Simulation summary

Compound, Space group, Case, Functional, Remark, Result, measured
TaVGe, Pnma, "Zr_V, with 25% zirconium", r2SCAN, -, density of states within about 0.4 eV of the Fermi energy 0.377 states/eV per atom, -
Ru2Ni2Cu3, R3m, -, PBEsol, without LO-TO splitting, highest Γ-point phonon frequency 274 cm-1, -
Sr2GaSbP, P21/m, "(010) surface, 4.4 Å film", HSE06, -, electron affinity (EA) 3.30 eV, -
NbRh, P4/mmm, -, r²SCAN+D3(BJ), -, average volume per atom 15.4 Å³/atom, volume = 15.38 Å³/atom (diffraction)
RuPdZnGa, F-43m, "neutral Ru_Zn, supercell size: 32 atoms", PBEsol, -, density of states within about 0.4 eV of the Fermi energy 0.484 states/eV per atom, -
CdMnBr4, R-3m, "neutral V_Cd, supercell size: 24 atoms", HSE06, "doubtful: the moment doesn't fit the electron count, so bands are partly filled on this k-mesh", computed widest DOS gap near the Fermi level EF 3.704 eV; computed energy of the lowest unoccupied state relative to the highest occupied state 0.000 eV; total spin moment per cell 21.51 Bohr magnetons; largest local magnetic moment (spin contribution) 4.559 Bohr magnetons, -
LaPtAs, I41md, -, TM, -, computed bandgap energy 0.00 eV, -
(10-10)-oriented HfCoAl surface, P-62m, thickness t = 5.9 Å, r2SCAN, -, avg. NN distance rNN 2.459 Å; film thickness measured between the outermost atomic centers 4.437 Å; minimum atomic pair distance r_min 2.333 Å, -
In4PN3, P63mc, -, PBEsol, -, E_f 0.00 eV/atom, -
Y2Pd6Sb3, P31m, "Sn_Sb, 1/9 substitution", MACE-MPA-0 (machine-learned potential), -, substitution energy E_sub 0.25 eV, -
HfPdAgIn, F-43m, "Zn_In, 1/8 substitution", r2SCAN, -, density of states within about 0.4 eV of the Fermi energy 0.403 states/eV per atom, -
NbSn4S8Se2, P-3m1, -, HSE06+D3(BJ), -, density of states within about 0.4 eV of the Fermi energy 0.124 states/eV per atom, -